Calculated properties

Within DFT-HSE06, cubic Hf3RuCN3 in Pm-3m, no. 221 is found to have a density of states within about 0.2 eV of the Fermi energy of 0.173 states/eV per atom.
Within DFT-HSE06, cubic FeCo2Pb intermetallic in Fm-3m, no. 225 is found to have a net spin moment of 1.6 μB/atom.
orthorhombic W4Mo intermetallic in Fmmm, no. 69 (+2.4% strain along [010], no Poisson relaxation) was studied in EAM (force field) (remark: without LO-TO splitting), where its top zone-centre optical mode equals 247 cm-1.
Within DFT-r2SCAN, orthorhombic Bi2SiO5 in Cmc21, no. 36 ((100) in-plane biaxial strain of -1%) is found to have an E_strained − E_unstrained of 1.408 meV atom⁻¹ and a mean in-plane stress σ∥ (positive = tensile) of -1.635 GPa.
monoclinic PbMg3TeSSe2 in Cm, no. 8 was studied in MS2, where its conduction-band effective mass equals 0.68 m_e.
Within DFT-PBEsol, monoclinic Au5In intermetallic in C2/m, no. 12 is found to have an elastic-constant Debye temperature TD of 134.0 K.
orthorhombic NbCuNi6 intermetallic in Cmmm, no. 65 (biaxially strained by -3% in the (001) plane, cell otherwise fixed) was studied in DFT-r2SCAN, where its softest optical mode frequency at q = 0 (negative if unstable) equals 108.8 cm-1.
tetragonal Ga7NAs6 in I-4m2, no. 119 was studied in TM, where its computed direct gap Eg,dir equals 0.351 eV.
monoclinic In3GaTeS3 in Pm, no. 6 ((001) in-plane biaxial strain of +1.5%) was studied in r2SCAN+D3(BJ) (remark: without LO-TO splitting), where its top zone-centre optical mode equals 339 cm-1.
Within DFT-PBEsol, cubic Ta3W5 intermetallic in Im-3m, no. 229 is found to have a density of states within about 0.2 eV of the Fermi energy of 0.476 states/eV per atom, a modulus of rigidity (Hill average) of 117.1 GPa, a modulus of elasticity (Hill average) of 308.4 GPa, a c11 of 465.7 GPa, a c12 of 188.8 GPa and a c44 of 104.7 GPa.
Within PET-OMAD-S (machine-learned potential), rhombohedral LaPdGaAl intermetallic in R3m, no. 160 is found to have a c44 of 35.16 GPa, a ν (Hill average) of 0.339, a longitudinal wave velocity of the polycrystalline aggregate of 4.228 km/s, a polycrystalline shear wave velocity of 2.088 km/s and an elastic-constant Debye temperature TD of 253.1 K.
tetragonal LaEuPo2 in P4/mmm, no. 123 (sheared by +2.25% between the [001] and [100] axes) was studied in TM, where its density of states within about 0.2 eV of the Fermi energy equals 0.514 states/eV per atom, its avg. Fermi velocity vF equals 5.332 10⁵ m/s, its spin polarisation near the Fermi level equals 21.70 %, its maximum spin magnetic moment on a single atom equals 6.525 μ_B, its E_strained − E_unstrained equals 0.562 meV atom⁻¹ and its shear stress equals 0.237 GPa.
Within DFT-PBEsol, cubic Na3TeF in Pm-3m, no. 221 is found to have a softest optical mode frequency at q = 0 (negative if unstable) of 108.6 cm-1, a direction-averaged lattice contribution to the thermal conductivity at room temperature of 1.560 W m-1 K-1 and an isotopically pure lattice thermal conductivity κ_pure at room temperature, averaged over x, y and z of 1.565 W m-1 K-1.
Within rVV10, trigonal TiPt2S2Se4 in P3m1, no. 156 (under 2 GPa) (remark: without LO-TO splitting) is found to have a top zone-centre optical mode of 310 cm-1.
orthorhombic HfPd5 intermetallic in Cmmm, no. 65 was studied in SevenNet-l3i5 (machine-learned potential), where its ΔEf equals -0.6 eV atom⁻¹.
Within PET-OMAD-S (machine-learned potential), trigonal Hf2TiPt9 intermetallic in P-3m1, no. 164 ((0001) in-plane biaxial strain of -0.75%) is found to have an atomic volume of 15 Å³ per atom.
tetragonal CsPbI3 (cesium lead iodide) in I4/mcm, no. 140 was studied in WC, where its computed E_gap equals 1.5 eV.
Within PET-OMAD-S (machine-learned potential), rhombohedral YAuSTe in R-3m, no. 166 is found to have a modulus of rigidity (Hill average) of 12.01 GPa, a modulus of elasticity (Hill average) of 33.99 GPa, a c11 of 83.23 GPa, a c12 of 71.78 GPa, a c13 of 47.81 GPa and a c33 of 96.44 GPa.
monoclinic LiNb3O8 (lithium niobium oxide) in Cm, no. 8 (under 4 GPa) was studied in optB88-vdW, where its computed direct gap Eg,dir equals 2.432 eV. Experiment gives LiNb3O8 (P21/c) at ambient pressure a band gap of 3.89 eV (powder, optical absorption edge).
rhombohedral CoIrF6 (cobalt iridium fluoride) in R-3, no. 148 (under 3 GPa) was studied in SCAN+rVV10, where its net spin moment equals 0.5 μB/atom.
tetragonal ZrTi2CuN (zirconium titanium copper nitride) in P4/mmm, no. 123 was studied in RPA@r2SCAN, where its ΔEf equals -0.8 eV atom⁻¹.
SrTaP2O8 in C2/m (+2% biaxial strain in the (001) plane, other dimensions held) was studied in DFT-PBEsol, where its density of states within about 0.4 eV of the Fermi energy equals 0.410 states/eV per atom, its E_strained − E_unstrained equals 5.744 meV atom⁻¹ and its mean in-plane stress σ∥ (positive = tensile) equals 3.291 GPa.
rhombohedral YAlO3 (yttrium aluminum oxide) in R-3, no. 148 was studied in r2SCAN+D3(BJ)-ATM, where its ΔEf equals -3.5 eV atom⁻¹. Experimentally, YAlO3 (perovskite, Pnma) has a formation enthalpy of -1813.4 kJ/mol (298 K).
Within DFT-HSE06, monoclinic In2Ga2AsP2Sb in P2, no. 3 is found to have a computed E_gap of 0.6 eV.
Within HSE12, cubic EuPo in Fm-3m, no. 225 (remark: doubtful) is found to have a computed E_gap of 1.5 eV.
tetragonal HfZrN2 (hafnium zirconium nitride) in P4/mmm, no. 123 was studied in PET-OMat-S (machine-learned potential), where its modulus of rigidity (Hill average) equals 131.7 GPa, its modulus of elasticity (Hill average) equals 335.4 GPa, its relative total energy (P63/mmc phase taken as zero) equals 24.93 meV atom⁻¹, its ν (Hill average) equals 0.274, its longitudinal wave velocity of the polycrystalline aggregate equals 6.374 km/s and its polycrystalline shear wave velocity equals 3.559 km/s.
Ga3AlSb4 in Pmm2 was studied in DFT-PBEsol, where its atomic volume equals 29 Å³ per atom.
monoclinic CaMg3O2S2 in C2, no. 5 was studied in DFT-r2SCAN, where its mean Ca-site bond distance (CN = 2) equals 2.296 Å.
Within DFT-r2SCAN, orthorhombic Na2LiTlI4 (sodium lithium thallium iodide) in Cmmm, no. 65 ((010) in-plane biaxial strain of -1%) is found to have a longest Tl bond length in the first coordination shell of 3.455 Å and a relative change in the (010) interplanar spacing of 0.596 %.
orthorhombic BaScLiSSe2 in Cmcm, no. 63 ((100) in-plane biaxial strain of +2%) was studied in vdW-DF3-opt1, where its E_strained − E_unstrained equals 5.821 meV atom⁻¹ and its mean in-plane stress σ∥ (positive = tensile) equals 2.097 GPa.
Na2AuCoO4 in Cm was studied in WC (remark: doubtful: it includes the strain energy of another functional's geometry), where its ΔEf equals -1.0 eV atom⁻¹.
Within MACE-MPA-0 (machine-learned potential), Cs4TlBr5 in I4 (+0.5% biaxial strain in the (001) plane) is found to have an E_strained − E_unstrained of 0.182 meV atom⁻¹ and a mean in-plane stress σ∥ (positive = tensile) of 0.120 GPa.